1. CuRh₃Ti₂ (P-3m1, No. 164), (10-10) surface, 11.1 Å thin film: rev-vdW-DF2 calculated electronic band gap 0.0 eV
2. CoBa₂N₂, (001) film, thickness ≈ 13 Å, indices referred to the ordered cell: HSE (remark: doubtful) calculated electronic band gap 0.9 eV
3. B₅P₂AsSb₂ (Imm2, No. 44), (0 1 0) surface, 6.8 Å thin film: HISS calculated electronic band gap 1.1 eV
4. NbBa₂Li₃N₄ (C2/c, No. 15): r2SCAN+SOC calculated electronic band gap 2.8 eV
5. pyrite-type PbO₂, (0 0 1) surface, 10.8 Å thin film: HSE calculated electronic band gap 1.0 eV [measured: bulk PbO2 (β, P42/mnm): optical gap = 1.7 eV]
6. Sn₅SrTe₆ (C2/m, No. 12), (0 1 0) surface, 6.7 Å thin film: GGA-PBEsol calculated electronic band gap 0.0 eV
7. PbTe (P6₃/mmc, No. 194): HSE calculated electronic band gap 0.4 eV [measured: PbTe (Fm-3m): band gap = 0.32 eV (direct)]
8. Ni3Sn-type InNi₃: HSE calculated electronic band gap 0.0 eV [measured: band gap = 0 eV (a metal, no gap)]
9. BaGdS2 (C2/m): HSE calculated electronic band gap 0.0 eV
10. In₃AuTi₄ (P4/mmm, No. 123), (1 1 0) surface, 4.2 Å thin film: r²SCAN calculated electronic band gap 0.0 eV
11. FeMnGe (Pmmn, No. 59), (0 1 0) surface, 9.4 Å thin film: HSE12s calculated electronic band gap 0.0 eV
12. MoWGe₂Si₂ (Amm2, No. 38): HSE calculated electronic band gap 0.0 eV
13. Rh4NiZn, (100) film, about 13 Å thick (on the ordered crystal's own axes), with Pt for the outermost Ni: GGA-PBEsol calculated electronic band gap 0.0 eV
14. In₅PAs₄ (Imm2, No. 44), (1 0 0) surface, 8.5 Å thin film: HSE calculated electronic band gap 1.6 eV
15. Nb₃N₂ (R-3c, No. 167), (0001) surface, 10.3 Å thin film: r²SCAN calculated electronic band gap 0.0 eV
16. SnPd₆La₂ (P-3m1, No. 164), (10-11) surface, 15.4 Å thin film: r2SCAN+D3(BJ)-ATM calculated electronic band gap 0.0 eV
17. NiSiP₂ (P3m1, No. 156), (11-20) surface, 8.6 Å thin film: HSE03 calculated electronic band gap 0.0 eV
18. In2Ga2PSb3 (R-3m), (11-20) surface, 7.9 Å film: HSE calculated electronic band gap 0.0 eV
19. In₂AlGa₃Sb₃As₃ (P1, No. 1): LDA calculated electronic band gap 0.0 eV
20. VO₂ (Cmcm, No. 63), (0 1 0) surface, 10.4 Å thin film: HSE calculated electronic band gap 0.7 eV [measured: bulk VO2 (P21/c): band gap = 0.6 eV (298 K)]
21. Al₈Cu₄Ca (I4/mmm, No. 139): HLE17 calculated electronic band gap 0.0 eV
22. InAgPdHf (F-43m, No. 216): GGA-PBEsol calculated electronic band gap 0.0 eV
23. AlGa₄InN₃As₃ (P3, No. 143): HSE calculated electronic band gap 0.0 eV
24. ZnCd₃S₃Se (Cm, No. 8), (0 1 0) surface, 8.1 Å thin film: HSE calculated electronic band gap 2.9 eV